Calculated properties

With HSE06@PBE, we obtain for trigonal MgCdTe2 (No. 156) a calculated direct band gap of 2.221 eV.

Measurements on bulk PbSbO2Br (alloy, I4/mmm) find a band gap of 2.67 eV (UV/Vis diffuse reflectance). With HSE06@PBE, we obtain for the tetragonal PbSbO2Br(100) surface (No. 107) (3.9 Å slab) a calculated direct band gap of 3.550 eV.

Calculations on a nanosheet of monoclinic SnSSe (No. 11) (1-layer slab) with HSE06@PBE yield a calculated direct band gap of 1.872 eV.

In the lab, bulk ZnS (4H, P63mc) shows a band gap of 3.85 eV. With RPBE, we obtain for the (11-20) surface of 4H-ZnS (P63mc) (5.8 Å film) a calculated direct band gap of 3.138 eV.

As measured, SiC (cubic, F-43m) has a smallest direct gap of 6.0 eV (300 K). Calculations on 4H-carborundum (No. 186) with HSEsol yield a calculated direct band gap of 4.322 eV.

As measured, bulk BiTeCl (polar hexagonal layered, P63mc) has a band gap of 0.7 eV (optical spectroscopy). With HSEsol, we obtain for a sheet of BiTeCl (P63mc) (1 layer) a calculated direct band gap of 2.448 eV.

With PBE0@PBE, we obtain for the tetragonal GaAlN2(100) surface (No. 115) (7.9 Å slab) a calculated direct band gap of 4.161 eV.

In the lab, bulk InP (cubic (-43m), F-43m) shows a band gap of 1.35 eV. Calculations on the zinc-blende indium monophosphide(110) surface (16.6 Å slab) with HSE06@PBE yield a calculated direct band gap of 1.676 eV.

Calculations on the (010) surface of SnGeS2 (Cm) (7.9 Å film) with HSE03 yield a calculated direct band gap of 1.589 eV.

In experiments on bulk GeO2 (rutile, P42/mnm), the band gap is 4.68 eV. With HSE06@PBE, we obtain for the α-PbO2-type germanium(IV) oxide(100) surface (4.4 Å slab) a calculated direct band gap of 3.783 eV.

With PBE0@PBE, we obtain for tetragonal Na2BrCl (No. 123) a calculated direct band gap of 6.599 eV.

Calculations on monoclinic ZrTiP2Cl2 (No. 6) with rVV10 yield a calculated direct band gap of 1.569 eV.